First-principles data

formula, symmetry, case, theory, remark, result, measured
Mg2Cu, Fm-3m, on the lattice of Mg2Ni, EAM (force field), -, bulk modulus B0 40 GPa, -
Ca₅Cd, C2/m, -, HSEsol, doubtful: it relaxed to a cell whose proportions differ from the given one's by over 8%, calculated electronic band gap 0.00 eV, -
C15 CaNi₂, -, -, PBEsol, -, crystal density 5.927 g/cm³; mean nearest-neighbour distance 2.642 Å; unit cell dimension a 7.067 Å; average distance from the Ca site to its 16 nearest neighbors 2.962 Å, "a = 7.241 Å (297 K, powder XRD)"
Zr4Co5Ag3Sn4, P-43m, -, r²SCAN, -, average volume per atom 17.0 Å³ per atom, -